PBEsol gives a neutral Ir monovacancy (V(Ir)) in orthorhombic IrMoO5 in Amm2 (28-atom cell, from the pure elements) an energy of formation of 2.16 eV.

HSE06@PBE predicts that a (110)-oriented orthorhombic InGaAlP3 surface in C222_1 (5.3 Å film) has a calculated Eg^dir of 1.748 eV.

HSE06 predicts that Al substituting for C in K2CaC2O6 in R-3m (25% Al) has a net magnetic moment of the simulation cell (spin only) of 1 μ_B and a maximum site-projected spin moment of 0.302 μ_B.

LDA predicts that InGaAsSb in R3m has a formation energy per atom of -0.09 eV/atom.

Experimentally, NbS2Cl2 (C2/m) has a band gap of 1.89 eV (single crystal, 298 K, indirect, optical absorption). HSE06@PBE predicts that NbS2Cl2 in C2/m has a calculated widest band gap in the vicinity of the Fermi level of 2.170 eV and a calculated electronic gap between occupied and empty levels of 2.170 eV.

vdW-DF-cx predicts that tetragonal AgCuIn4 in I422 (remark: doubtful: it includes the strain energy of another functional's geometry) has a formation energy per atom of 0.02 eV/atom.

MACE-MPA-0 (machine-learned potential) gives cubic Al3InN4 in P-43m an aggregate shear-wave velocity VS of 4.726 km/s and a Debye temperature derived from elastic moduli of 688.0 K.

Measurements on Sb2Se3 (Pnma) find a formation enthalpy of -128 kJ/mol, or -0.265 eV per atom (at 298.15 K, by direct synthesis calorimetry). PET-MAD-S 1.6 (machine-learned potential) predicts that orthorhombic diantimony triselenide in Pnma (remark: doubtful: it includes the strain energy of another functional's geometry) has a formation energy per atom of -0.26 eV/atom.

LDA gives a (110)-oriented tetragonal Mn2ZnAl surface in P4/mmm (5.7 Å film) a workfunction of 4.19 eV.

PBEsol gives orthorhombic Cd2Hg2Zn4P4Br3Cl in Fmm2 a volumetric mass density of 5.259 g cm⁻³, an avg. NN distance rNN of 2.420 Å, a lattice parameter along the a axis of 8.159 Å, a b of 17.37 Å, a c of 11.46 Å and a Br–neighbour distance averaged over the 2 closest atoms of 2.649 Å.

PBE gives neutral Cu on the Sc site (Cu(Sc)) in 2H-ScCuO2 in P6_3/mmc (32-atom cell) an average outward displacement of the defect's nearest neighbors of 0.000 Å and a largest atomic shift in the host crystal of 0.035 Å.

PBE gives a neutral O monovacancy (V(O)) (4-fold site) in M-type lutetium orthotantalate (24-atom cell) a largest atomic shift in the host crystal of 0.100 Å.

In the lab, WSeS (P3m1) shows an optical gap of 1.89 eV (film, 1 layer, 4 K, reflectance contrast and photoluminescence). PBE gives a sheet of WSeS in C2/m (2 layers) a calculated VBM–CBM gap of 1.38 eV.

PBE+D3(BJ) predicts that Nb incorporated on the Sn sublattice (Nb(Sn)) (site 3 of 4) in triclinic Sn2S3Se in P1 (1 in 8) has a lattice parameter along the a axis of 3.706 Å, a b of 6.411 Å, a c of 12.25 Å, an average distance from the dopant site to its 6 nearest neighbors of 2.502 Å and a relative change in mean atomic volume of -0.816 %.

PBE+D3(BJ) gives a two-dimensional crystal of rhombohedral HfZrN2Cl2 in R3m (3 layers) an electron affinity of 4.59 eV.

PBEsol gives a (11-20)-oriented trigonal TiCrSe2 surface in P-3m1 (3.6 Å film) a total DOS at the Fermi energy of 0.773 states/eV per atom, a spin polarization around the Fermi energy of -17.04 % and a maximum site-projected spin moment of 3.116 μ_B.

PBEsol gives orthorhombic TiCrSi2 in Imm2 a formation energy per atom of -0.38 eV/atom.

LDA predicts that Sb incorporated on the Te sublattice (Sb(Te)) in trigonal Sn2S2SeTe in P3m1 (under +1% of biaxial strain in the (0001) plane (on the ordered crystal's own axes), 1 in 4) has an average DOS within approximately ±0.4 eV of the Fermi level of 0.313 states/eV per atom.

PBE+D3(BJ) gives a two-dimensional crystal of monoclinic InGa2Se2S in Cm (1 layer) an electron band mass of 0.20 m0.

LDA gives P incorporated on the Te sublattice (P(Te)) (next to 3 Sb) in rhombohedral InSbSTe2 in R3m (1 in 14) (remark: doubtful: it includes the strain energy of another functional's geometry) a substitutional energy of 0.73 eV.

MACE-MPA-0 (machine-learned potential) gives orthorhombic CaPbSnHfO6 in Pmm2 (remark: doubtful: the cell and its end members may not have kept one structure) a mixing energy relative to Pb2SnHfO6 and Ca2SnHfO6 in the P4mm structure of 2.378 meV/atom.

PBEsol+D3(BJ) gives a sheet of CaH2O2 in P-3m1 (3 layers) an electron affinity of 0.98 eV.

PET-OMat-S (machine-learned potential) predicts that monoclinic HfMn3Fe3SiGe5 in P2 has an aggregate shear-wave velocity VS of 3.199 km/s and a Debye temperature derived from elastic moduli of 440.9 K.

LDA predicts that a sheet of Ni2PClBr2 in Pmm2 (1 layer) (remark: doubtful) has a workfunction of 5.72 eV.

SCAN gives monoclinic zinc metagermanate in C2/m (remark: doubtful: it includes the strain energy of another functional's geometry) a formation energy per atom of -1.73 eV/atom.

WC gives the (010) surface of Pb2O3 in P21/c (11.5 Å film) an electron affinity of 4.23 eV.

When GeCrTe3 (R-3) is measured, the band gap is 0.6 eV (indirect, approximate). HSE06 predicts that GeCrTe3 in R-3 has a calculated VBM–CBM gap of 0.81 eV.

PBE+D3(BJ) gives tetragonal CsPbI2Cl in P4/mmm an average volume per atom of 45.1 Å^3/atom.

MACE-MPA-0 (machine-learned potential) predicts that a (100)-oriented orthorhombic PtNiSi2 surface in Pmn2_1 (3.5 Å film) has a specific surface energy of 1.35 J m-2.

PBE predicts that the (11-20) surface of In5P4As in R3m (4.2 Å film) has an ionization potential (IP) of 5.34 eV.

LDA gives a (001)-oriented monoclinic Ni3Ga2Sn2 surface in C2/m (4.9 Å film) an average DOS within approximately ±0.2 eV of the Fermi level of 0.664 states/eV per atom.

PBEsol predicts that a neutral Ba vacancy in cubic BaTiO3 in Pm-3m (35-atom cell) has a maximum site-projected spin moment of 0.113 μ_B.